Simulation summary

Calculations on a (11$\bar{2}$0)-oriented surface of TaVC$_2$ (No. 166) (7.7 Å film) with PET-MAD-S 1.6 (machine-learned potential) yield a specific surface energy of 3.6 J/m^2.
Calculations on SnTiPb$_2$O$_6$ (No. 107) with vdW-DF yield an effective mass of electrons of 0.85 mₑ.
Calculations on the (100) surface of C54 TiSi2 (Fddd) (4.8 Å film) with DFT-PBE yield a mean NN distance of 2.465 angstrom, an extent of the slab's atomic coordinates along the surface normal of 3.472 angstrom and a minimum atomic pair distance r$_{min}$ of 2.442 angstrom.
With HSE06@PBE, we obtain for a (0001)-oriented surface of hexagonal diamond elemental silicon (No. 194) (9.5 Å film, hydrogen-capped) a conduction band minimum below the vacuum level of 3.5 eV.
With DFT-PBE, we obtain for a (100)-oriented surface of Mo$_5$Nb (No. 10) (8.3 Å film) a mean NN distance of 2.588 angstrom, an extent of the slab's atomic coordinates along the surface normal of 6.819 angstrom and a minimum atomic pair distance r$_{min}$ of 2.445 angstrom.
Calculations on RuOsB$_4$ (No. 25) with PET-OMat-S (machine-learned potential) yield a lowest q = 0 optical phonon frequency ν$_{opt}$ (minus sign if imaginary) of 130.3 cm^-1.
With DFT-PBEsol, we obtain for substitutional sodium on the strontium site in AlAg$_2$SrSb (No. 107) (1 in 5) (remark: doubtful: it includes the strain energy of another functional's geometry) a ΔE$_{sub}$ of 2.0 eV.
Calculations on AlKTe$_2$ (No. 140) with GW (G₀W₀@PBE) yield a calculated VBM–CBM gap of 2.7 eV.
With DFT-PBEsol, we obtain for a (111)-oriented surface of bcc gold (3.7 Å film) a work function Φ of 5.2 eV. In experiments on Au (Fm-3m), the work function is 5.3 eV (single crystal, (111) face).
Calculations on substitutional cadmium on the lithium site (site 2 of 6) in Mg$_2$Li$_3$ (No. 156) (1 in 24) with DFT-PBEsol yield a mean density of states in a window of roughly ±0.4 eV centred on E$_F$ of 0.436 states/eV per atom.
With PET-OMat-S (machine-learned potential), we obtain for HFeSe$_2$ (No. 58) a volume per atom of 14 Å3/atom.
Calculations on the (001) surface of high-temperature clinoenstatite (MgSiO3) (C2/c) (9.8 Å film) with DFT-PBEsol yield a conduction band minimum below the vacuum level of 3.2 eV.
Calculations on HfTi2Co3Ge2Si (Pm) with DFT-PBEsol yield a mean density of states in a window of roughly ±0.4 eV centred on E$_F$ of 0.722 states/eV per atom and a ΔE$_{mix}$ vs. P3 Ti$_3$Co$_3$Ge$_2$Si and P3 Hf$_3$Co$_3$Ge$_2$Si of 1.118 meV atom⁻¹.
Calculations on substitutional silicon on the phosphorus site in antimony orthophosphate (No. 11) (1 in 4) with PBE+D3(BJ) yield a ΔE$_{sub}$ of 0.7 eV.
With DFT-PBEsol, we obtain for substitutional hafnium on the titanium site (8-fold site) in Ti$_5$Ge$_3$ (No. 193) (1 in 20) a ΔE$_{sub}$ of 0.6 eV.
Calculations on Al$_2$GaInSe$_6$ (No. 146) with DFT-PBEsol yield a B$_0$ of 74 GPa.
Calculations on Ca$_4$PSbO (No. 107) with MACE-MPA-0 (machine-learned potential) yield a G$_{VRH}$ of 34.36 GPa, a modulus of elasticity (Hill average) of 82.91 GPa, a single-crystal elastic constant C11 of 95.10 GPa, a single-crystal elastic constant C12 of 31.79 GPa, a single-crystal elastic constant C13 of 20.30 GPa and a single-crystal elastic constant C33 of 89.87 GPa.
Calculations on a (11$\bar{2}$0)-oriented surface of Cu$_3$Ni (No. 166) (7.4 Å film) with DFT (r2SCAN) yield a work function Φ of 4.4 eV.
With DFT (r2SCAN), we obtain for a sheet of W2Se3Te an effective mass of electrons of 0.35 mₑ.
With DFT-PBEsol, we obtain for Sc2Zn2InGaO8 (Cm) a cell length a of 17.59 angstrom, a b-axis lattice constant of 3.346 angstrom and a c of 5.770 angstrom.
With Stillinger-Weber (force field), we obtain for zinc blende ZnS (No. 216) a volume per atom of 20 Å3/atom. Measurements on it find a volume of 19.84 Å³/atom (diffraction).
Calculations on a (010)-oriented surface of marcasite-type copper diselenide (9.2 Å film) with DFT-PBE yield a calculated VBM–CBM gap of 0.0 eV. As measured, bulk CuSe2 (phase not stated) has a band gap of 0 eV (a metal, no gap).
Calculations on a (11$\bar{2}$0)-oriented surface of Cr$_2$WP$_3$ (No. 187) (4.7 Å film) with DFT-PBEsol (remark: doubtful) yield a mean NN distance of 2.244 angstrom, an extent of the slab's atomic coordinates along the surface normal of 3.622 angstrom and a minimum atomic pair distance r$_{min}$ of 2.016 angstrom.
Calculations on As substituting for Si in Fe3Si (Fm-3m) (1 in 8) with DFT (LDA) (remark: doubtful: the average over energy may be far from the value at the Fermi level itself, and can even change the other way) yield a spin polarization near E$_F$ of 21.96 %.